Calculated properties

## CaH12O6Cl2 (space group P321)
r²SCAN results
calculated largest energy gap near the Fermi level: 5.506 eV
calculated HOMO-LUMO gap: 5.506 eV

## YScTa2O8 (space group P2)
r²SCAN results
calculated largest energy gap near the Fermi level: 4.675 eV
calculated HOMO-LUMO gap: 4.675 eV

## AuSrSbTe3 (space group P2_1/m, No. 11), Bi-for-Sb substitution, 1 in 4
HSE results
calculated largest energy gap near the Fermi level: 0.953 eV
calculated HOMO-LUMO gap: 0.953 eV

## Ga8P7As (space group P3m1, No. 156), Al-for-Ga substitution (site 6 of 8), 1 in 24
HSE results
calculated largest energy gap near the Fermi level: 1.888 eV
calculated HOMO-LUMO gap: 1.888 eV

## AgNCO (space group Cmcm), Cr substituting for Ag, 25% Cr
mTASK results
remark: doubtful: the moment doesn't fit the electron count, so bands are partly filled on this k-mesh
calculated largest energy gap near the Fermi level: 0.447 eV
calculated HOMO-LUMO gap: 0.000 eV
experiment: undoped AgNCO (Cmcm): optical gap 4.0 eV (optical)

## Zn4SSe3 (space group Amm2, No. 38), Cd-for-Zn substitution (next to 4 Se), 1 in 16
B3LYP results
calculated largest energy gap near the Fermi level: 2.627 eV
calculated HOMO-LUMO gap: 2.627 eV

## Ga4Al3P7 (space group I-4m2), Si substituting for P (site 3 of 4), 14.3% Si
N12 results
remark: doubtful
calculated largest energy gap near the Fermi level: 0.396 eV

## Al5Sb3Te3 (space group Pm, No. 6), I-for-Te substitution (2-fold site), 1 in 9
HSE results
calculated largest energy gap near the Fermi level: 1.719 eV
calculated HOMO-LUMO gap: 0.000 eV

## Mg3Hg2ZnTe6 (space group P3m1), neutral Mg-on-Hg antisite (site 1 of 2), 36-atom cell
HSE results
calculated largest energy gap near the Fermi level: 1.263 eV
calculated HOMO-LUMO gap: 1.263 eV

## orthorhombic BeSiN2
SCAN+rVV10 results
calculated largest energy gap near the Fermi level: 5.748 eV
calculated HOMO-LUMO gap: 5.748 eV

## WSSe (space group P-6m2, No. 187), Br-for-S substitution, 1 in 8
HSE06+D3(BJ) results
calculated largest energy gap near the Fermi level: 0.770 eV
calculated HOMO-LUMO gap: 0.000 eV
experiment: WSSe (P3m1): optical gap 1.9 eV (film, 1 layer, 0 K, photoluminescence)

## scheelite ZrGeO4, Fe-for-Ge substitution, 1 in 8
HSE results
calculated largest energy gap near the Fermi level: 2.104 eV
calculated HOMO-LUMO gap: 2.104 eV
net spin magnetization integrated over the cell: 4 Bohr magnetons
maximum atom-resolved spin moment: 3.299 Bohr magnetons